{"formula": "Ge2IrNi7Si6", "sg": "#6", "xc": "MACE-MPA-0 (machine-learned potential)", "arithmetic mean of the Voigt and Reuss shear moduli [GPa]": 69.83, "modulus of elasticity (Hill average) [GPa]": 182.7}
{"formula": "PbS", "sg": "#225", "case": "on the lattice of PbSe", "xc": "rev-vdW-DF2", "arithmetic mean of the Voigt and Reuss shear moduli [GPa]": 25.78, "modulus of elasticity (Hill average) [GPa]": 62.18, "elastic tensor component C11 [GPa]": 85.39, "elastic tensor component C12 [GPa]": 10.18, "elastic tensor component C44 [GPa]": 19.94, "experiment": "unstrained PbS (Fm-3m): C44 23 GPa (300 K); unstrained PbS (cubic, Fm-3m): shear modulus 33 GPa (293 K, polycrystal average from single-crystal data), C12 29.8 GPa; unstrained PbS (galena, Fm-3m): Young's modulus 83.3 GPa; unstrained PbS (rock salt, Fm-3m): C11 127 GPa (300 K)"}
{"formula": "LuMn2O6Sc", "sg": "#164", "xc": "PET-OMat-S (machine-learned potential)", "arithmetic mean of the Voigt and Reuss shear moduli [GPa]": 69.08, "modulus of elasticity (Hill average) [GPa]": 182.2, "elastic tensor component C11 [GPa]": 240.2, "elastic tensor component C12 [GPa]": 136.6, "elastic tensor component C13 [GPa]": 126.2, "elastic tensor component C33 [GPa]": 253.3}
{"formula": "CoMnS2", "sg": "#166", "xc": "PET-OMat-S (machine-learned potential)", "arithmetic mean of the Voigt and Reuss shear moduli [GPa]": 42.21, "modulus of elasticity (Hill average) [GPa]": 107.6, "elastic tensor component C11 [GPa]": 145.8, "elastic tensor component C12 [GPa]": 53.41, "elastic tensor component C13 [GPa]": 44.07, "elastic tensor component C33 [GPa]": 140.5}